We ran PBE+D3(BJ) on InGa3O6 (space group Cm) and found that its calculated direct band gap is 1.838 eV. In experiments on In0.5Ga1.5O3 (alloy, monoclinic beta-Ga2O3 type (dominant), C2/m), the band gap is 4.55 eV (film).